DFT results

Compound & Symmetry & Case & Functional & Remark & Result & experiment \\
\hline
orthorhombic Al$_3$BP$_3$As & Pmm2, No. 25 & +1% biaxial strain in the (001) plane & PBEsol & - & minimum optical phonon frequency ω$_{min}$ at the Γ point (imaginary modes negative) 89.04 cm⁻¹; average κ$_L$ at 300 K 28.24 W m⁻¹ K⁻¹; isotopically pure lattice thermal conductivity κ$_{pure}$ at 300 K, averaged over x, y and z 28.33 W m⁻¹ K⁻¹ & - \\
fluorite-type PtSn2 & Fm-3m & +2.4% biaxial strain in the (110) plane, other dimensions held & OFR2 & - & computed band gap E$_g$ 0.00 eV & - \\
CoZn & Pm-3m & - & LDA & doubtful & largest on-site spin moment 0.526 μ_B & - \\
tetragonal Ru$_5$Ge$_2$Si$_3$ & P4/mmm, No. 123 & - & r2SCAN & - & formation energy per atom -0.47 eV/atom & - \\
tetragonal HfTiSi & I4/mmm, No. 139 & - & PBEsol & without LO-TO splitting & highest-frequency Γ mode without LO–TO splitting 354 cm⁻¹ & - \\
monoclinic Tl$_3$TeCl & C2/m, No. 12 & - & PBEsol & doubtful: it includes the strain energy of another functional's geometry & formation energy per atom -0.44 eV/atom & - \\
cubic ScNiPdIn & F$\bar{4}$3m, No. 216 & - & LDA (VWN) & - & average DOS within approximately ±0.2 eV of the Fermi level 0.568 states/eV per atom; mean Fermi speed 5.492 10⁵ m/s & - \\
orthorhombic LaCu$_4$In & Cmmm, No. 65 & - & HSE03 & - & volume 18.0 Å³ per atom & - \\
trigonal Mg$_3$Cu$_3$S$_4$Te$_2$ & P3m1, No. 156 & at 2 GPa & PBEsol & - & volume 21.2 Å³ per atom & - \\
monoclinic ScInAl$_2$N$_4$ & P2/m, No. 10 & - & r2SCAN & - & formation energy per atom -1.16 eV/atom & - \\
2H-TaS2 & P63/mmc & +1.5% uniaxial strain along [11-20] & BEEF-vdW & - & volume 21.2 Å³ per atom & unstrained TaS2 (P63/mmc): volume = 19.18 Å³/atom (diffraction) \\
orthorhombic Y$_2$Cu$_2$Sn & Cmmm, No. 65 & - & LDA & - & volume 19.9 Å³ per atom & - \\
rhombohedral Rb$_3$YCl$_6$ & R$\bar{3}$, No. 148 & on the lattice of Rb3LaCl6 & HSE06 & - & mean nearest-neighbour distance 2.881 Å; mean Y-site bond distance (CN = 6) 2.665 Å & - \\
tetragonal LaAu$_4$ & I4/mmm, No. 139 & - & HSE06 & - & volume 21.8 Å³ per atom & - \\
K4Na3LiS2Se2 & Fmm2 & - & HSE06 & - & computed band gap E$_g$ 3.34 eV & - \\
In4Ga2AsP3Sb2 & P1 & - & r2SCAN & - & mass density 5.175 g/cm^3; mean nearest-neighbour distance 2.499 Å; unit-cell parameter a 7.342 Å; b lattice parameter 7.348 Å; cell length c 7.348 Å; mean bond length at the As site for 4-fold coordination 2.583 Å & - \\
monoclinic MgZn$_2$CdS$_2$Se$_2$ & Pm, No. 6 & - & PBEsol & - & ε(0) 9.2 & - \\
NiTa2O6 & P42/mnm & - & PBEsol & - & net magnetization 0.22 μB/atom & - \\
hexagonal LaRh$_3$Al$_2$ & P6/mmm, No. 191 & - & PET-OMat-S (machine-learned potential) & - & shear modulus (VRH average) 67.63 GPa; polycrystalline Young's modulus (Hill) 173.2 GPa; elastic constant C$_{11}$ 219.8 GPa; elastic constant C$_{12}$ 64.08 GPa; elastic constant C$_{13}$ 97.60 GPa; elastic constant C$_{33}$ 229.8 GPa & - \\
rhombohedral YPdCu$_4$ & R3m, No. 160 & on the lattice of YPdAu4 & PBEsol & - & average DOS within approximately ±0.2 eV of the Fermi level 0.539 states/eV per atom & - \\
ZrTaSi & P-62m & on the lattice of ZrMoSi & HSE12s & - & computed band gap E$_g$ 0.00 eV & - \\
rhombohedral CB$_4$Cl$_6$O & R3m, No. 160 & at 4.5 GPa & HSE06+D3(BJ) & - & computed band gap E$_g$ 5.11 eV & - \\
cubic aluminum & Fm$\bar{3}$m, No. 225 & -3.6% uniaxial strain along [111] & LAK & doubtful: the k-mesh, or the interpolation on it, may be too coarse & strain energy 11.03 meV atom⁻¹; uniaxial stress (tension positive) -6.544 GPa & - \\
CrB-type YSi & Cmcm & -4.5% uniaxial strain along [010], other dimensions held & HSE06 & - & computed band gap E$_g$ 0.00 eV & unstrained YSi (Cmcm): band gap = 0 eV (metallic, no gap) \\
tetragonal BaMnAs & P4/nmm, No. 129 & - & rVV10 & - & net magnetization 0.62 μB/atom & - \\
orthorhombic TaNbW$_6$ & Cmmm, No. 65 & - & BLYP & - & volume 17.1 Å³ per atom & - \\
trigonal Sn$_2$S$_2$SeTe & P3m1, No. 156 & -0.5% uniaxial strain along [1-100] & r²SCAN+rVV10 & - & computed band gap E$_g$ 0.00 eV & - \\
La4SnGe3 & Cm & - & SCAN & - & average DOS within approximately ±0.2 eV of the Fermi level 0.761 states/eV per atom & - \\
trigonal Zn$_2$Si & P$\bar{3}$m1, No. 164 & - & r2SCAN & - & volume 14.4 Å³ per atom & - \\
orthorhombic Ta$_2$WVC$_4$ & Cmmm, No. 65 & - & HSE06 & doubtful: it includes the strain energy of another functional's geometry & formation energy per atom -0.41 eV/atom & - \\
LaGaAl & C2/m & - & MACE-MPA-0 (machine-learned potential) & - & formation energy per atom -0.58 eV/atom & - \\
Pd5Ag3 & Cmmm & - & r2SCAN & - & minimum optical phonon frequency ω$_{min}$ at the Γ point (imaginary modes negative) 86.30 cm⁻¹ & - \\